| compound | space group | case | expt. | functional | result |
|---|---|---|---|---|---|
| ZrTiSi₂O₈ | P321 | P321 configuration, 0% heteroatomic pairs | - | r2SCAN meta-GGA | formation enthalpy -3.15 eV/atom |
| SnYSbS₄ | I-4m2 | - | - | DFT (PBE) | theoretical energy band gap 0.00 eV |
| trigonal Te | P3₁21 | -2.4% (0001) biaxial strain, out-of-plane dimension fixed | - | PET-OMat-S+D3(BJ) (machine-learned potential) | lowest zone-center optical phonon frequency (negative if imaginary) 81.24 1/cm |
| BaCaMn₂O₆ | P-6m2 | - | - | r2SCAN meta-GGA | magnetic moment 0.60 Bohr magnetons per atom |
| Re₃MoO₁₂ | P4/mmm | - | - | PET-OMAD-S (machine-learned potential) | GH 128.6 GPa; Hill Young's modulus EH 327.1 GPa; C11 621.4 GPa; C12 47.79 GPa; C13 47.30 GPa; C33 626.8 GPa |
| ordered Ge₁.₅Si₁.₅N₄ | P-6 | - | - | HSE06@PBE | theoretical energy band gap 4.76 eV |
| ordered Sn₀.₂₅Ge₀.₇₅Te | R-3m | - | Sn0.25Ge0.75Te (alloy, R3m): shear modulus 16.5 GPa (resonant ultrasound spectroscopy at room temperature), Young's modulus 42.9 GPa (resonant ultrasound spectroscopy at room temperature) | PET-OMat-S (machine-learned potential) | GH 26.57 GPa; Hill Young's modulus EH 65.69 GPa; C11 75.77 GPa; C12 16.77 GPa; C13 31.59 GPa; C33 61.82 GPa |
| LaMn2Ag3 | P6/mmm | - | - | DFT (PBE) | volume per atom 21.0 A^3/atom |
| MnRu₂Al | I4/mmm | -1% equibiaxial strain in (001) | - | DFT-LDA | theoretical energy band gap 0.00 eV |
| YInAl₂N₄ | R3m | - | - | DFT (PBEsol) | theoretical Eg^dir 1.837 eV |
| TiMnS4 | P21/c | - | - | DFT (PBEsol) | volumetric mass density 4.108 g cm⁻³; mean nearest-neighbour (NN) spacing 2.298 Å; unit-cell edge length a 5.817 Å; length of lattice vector b 5.638 Å; c-axis lattice parameter 5.700 Å; conventional-cell β 92.45 ° |
| MgZnO2 | R-3m | -1.5% biaxial strain in the (0001) plane, other dimensions held | - | rigid-ion Morse (force field) | E_strain 5.860 meV atom⁻¹; direction-averaged in-plane stress σip (positive for tension) -7.029 GPa |